| Crystal | Symmetry | Case | Method | Theoretical bandgap energy [eV] | measured |
|---|---|---|---|---|---|
| Hf₂ZrTi₃H₆ | Pm | +1.2% uniaxial strain along [001] | PBE | 0.00 | - |
| In3Sn2 | Fmmm | +2.4% biaxial strain in the (001) plane, other dimensions held | PBEsol | 0.00 | - |
| CsI | Fm-3m | +2% biaxial strain in the (111) plane | PBE | 3.98 | unstrained CsI (Pm-3m): band gap = 6.2 eV |
| MgZn₂O₃ | Cm | - | HSE06@PBE | 3.39 | MgZn2O3 (alloy, P63mc): band gap = 3.99 eV (film, optical transmission) |